Simulation summary

| crystal | symmetry | system | method | remark | result | measured |
|---|---|---|---|---|---|---|
| GaGeO₃ | #162 | - | r2SCAN | - | volumetric mass density 5.08 g/cm³; formation energy with respect to competing phases 44 meV atom⁻¹; atomization energy per atom 4.87 eV/atom | - |
| KZn2Po2 | C2/m | - | r2SCAN | - | volumetric mass density 5.34 g/cm³; formation energy with respect to competing phases 94 meV atom⁻¹; atomization energy per atom 2.10 eV/atom | - |
| Fe3O5 | C2/c | - | r2SCAN+U | - | calculated VBM–CBM gap 0.0 eV | - |
| GaO₂Si | #1 | - | r2SCAN | - | volume per atom 15 Å³/atom | - |
| AlCNO₂ | #15 | - | r2SCAN | - | incompressibility 191 GPa | - |
| Ni₂Te₂Tl | #139 | - | r2SCAN | - | max. atomic moment 0.51 μ_B; saturation magnetisation μ_0M_s 0.11 T; absolute value of the spin polarization at EF 17 %; energy of the lowest non-ferromagnetic order relative to the ferromagnetic state 5 meV per magnetic atom | - |
| Cr9Ga2Si | P42/mmc | - | r2SCAN | - | total magnetic moment per atom 0.0 μB per atom | - |
| CuTe | P4/nmm | no spin | r2SCAN+rVV10 | - | calculated VBM–CBM gap 0.0 eV | - |
| Al₂Cr₃Ti(101̄3) | #164 | - | r2SCAN | - | work function φ 4.0 eV | - |
| Pd₄Si₃ | #62 | no spin | r2SCAN | - | volumetric mass density 8.07 g/cm³; atomization energy per atom 4.86 eV/atom; electronic density of states at the Fermi level N(EF) 0.234 per eV per atom | - |
| ErFeC | P42/mmc | - | r2SCAN | - | volume per atom 15 Å³/atom | - |
| InMoO₃ | #62 | start: HSE06 | G₀W₀@HSE06 | - | G₀W₀(HSE06) fundamental gap 1.06 eV; smallest same-spin direct gap from G0W0 on top of HSE06 1.21 eV; splitting between majority- and minority-spin conduction band edges in HSE06-based G0W0 0.00 eV; VBM spin splitting (G0W0, HSE06 starting point) 0.00 eV | - |
| BaMnN₃Ta | #14 | - | r2SCAN | - | volumetric mass density 7.13 g/cm³; formation energy with respect to competing phases -9 meV atom⁻¹; atomization energy per atom 5.72 eV/atom | - |
| Al₂Mn₃ | #146 | - | r2SCAN | - | total magnetic moment per atom 0.0 μB per atom | - |
| GeMgO₃ | #9 | - | r2SCAN | - | total magnetic moment per atom 0.0 μB per atom | - |
| AlMn₂Ru₂(101) | #139 | - | r2SCAN | - | work function φ 3.8 eV | - |
| SiTi₄ | #129 | - | r2SCAN | - | formation energy per atom -0.3 eV/atom | - |
| Cr₂InTi | #99 | - | r2SCAN | - | total magnetic moment per atom 0.1 μB per atom | - |
| TiTa2AgZnSn2Ge | Pmm2 | - | r2SCAN | - | total magnetic moment per atom 0.0 μB per atom | - |
| Fe₃Nb₂Ru₂Sb₅Ti₃ | #44 | - | PBEsol | the magnetic order is undecided | max. atomic moment 0.73 μ_B; saturation magnetisation μ_0M_s 0.09 T; absolute value of the spin polarization at EF 36 %; energy of the lowest non-ferromagnetic order relative to the ferromagnetic state 0.0 meV per magnetic atom | - |
| L12 Rh₃Zr | - | - | r2SCAN | - | volume per atom 15 Å³/atom | volume 14.68 Å³/atom (diffraction) |
| YHfRuO6 | P-31c | - | PBEsol | - | volumetric mass density 6.75 g/cm³; formation energy with respect to competing phases 84 meV atom⁻¹ | - |
| MnO₆SnV | #149 | - | r2SCAN+U+rVV10 | - | max. atomic moment 2.60 μ_B; saturation magnetisation μ_0M_s 0.51 T; energy of the lowest non-ferromagnetic order relative to the ferromagnetic state 1 meV per magnetic atom | - |
| Cu₂LaO₄ | #15 | - | a test of r2SCAN+U's magnetic order (no splitting calculated) | not an altermagnet, but too close in energy to one to be ranked | average altermagnetic spin splitting (HSE06) 0.000 eV | - |